Calculated properties

| Crystal | Space group | Case | Functional | Remark | Mean atomic volume [A^3/atom] | experiment |
|---|---|---|---|---|---|---|
| Ga4Sn2TeS | I-4, tetragonal | - | PET-MAD-S 1.6 (machine-learned potential) | - | 28 | - |
| YMgAl4 | F-43m, cubic | - | MACE-MPA-0 (machine-learned potential) | - | 20 | - |
| ZrWN | Imma, orthorhombic | - | r²SCAN | - | 14 | - |
| ZrSi2CGe2 | Imm2, orthorhombic | biaxially strained by +3% in the (100) plane | HISS | - | 19 | - |
| Bi3AsSe3Te3 | R3m, rhombohedral | - | optPBE-vdW | - | 32 | - |
| trigonal Se | - | biaxially strained by -3% in the (10-10) plane | r²SCAN+D3(BJ) | - | 27 | unstrained Se (P3221): volume = 27.10 Å³/atom (diffraction) |
| gamma-N | - | - | PET-OMat-S+D3(BJ) (machine-learned potential) | - | 21 | - |
| PbCu2O2 | I41/amd, tetragonal | - | TM | - | 15 | PbCu2O2 (C2/c): volume = 15.08 Å³/atom (diffraction) |
| Mg4P6N12S | I-43m, cubic | - | MACE-MPA-0 (machine-learned potential) | - | 12 | volume = 12.37 Å³/atom (diffraction) |
| BaBiO2Cl | Cmcm, orthorhombic | - | PET-MAD-S 1.6 (machine-learned potential) | - | 22 | - |
| CaAg2In | Fm-3m | - | HSE | - | 22 | - |
| In4BPSb4 | R3m, rhombohedral | - | HSE | - | 30 | - |
| Sc2InAuO6 | P-1, triclinic | - | GGA-PBEsol | - | 12 | - |
| BaV2F6 | P-31m, trigonal | - | r²SCAN | not the ground state | 16 | - |
| NaZnP | P63/mmc, hexagonal | - | r²SCAN | - | 20 | - |
| Sn3Pb3S2Se4 | C2 | -0.5% biaxial strain in the (010) plane | r²SCAN+SOC | - | 28 | - |
| 1T-NbTe2 | P-3m1 | - | BEEF-vdW | - | 28 | NbTe2 (C2/m): volume = 26.20 Å³/atom (diffraction) |
| Hg4Se3Te | R3m, rhombohedral | biaxially strained by +2.4% in the (11-20) plane | SG4 | - | 31 | - |
| SnO2 | Pmn21, orthorhombic | - | r²SCAN | - | 11 | SnO2 (P42/mnm): volume = 11.91 Å³/atom (diffraction) |
| CGe3 | P-4m2, tetragonal | - | PET-OMat-S (machine-learned potential) | - | 17 | - |
| Cd5ZnS4Se2 | Pmm2, orthorhombic | - | BEEF-vdW | - | 27 | - |
| Si | P43212 | - | GFN1-xTB (tight binding) | - | 20 | Si (Fd-3m): volume = 20.02 Å³/atom (diffraction) |
| CdHgZn2Se4 | I-4, tetragonal | - | r²SCAN+SOC | - | 26 | - |
| Be2Zn3S4Se | I-4m2 | - | GGA-PBEsol | - | 18 | - |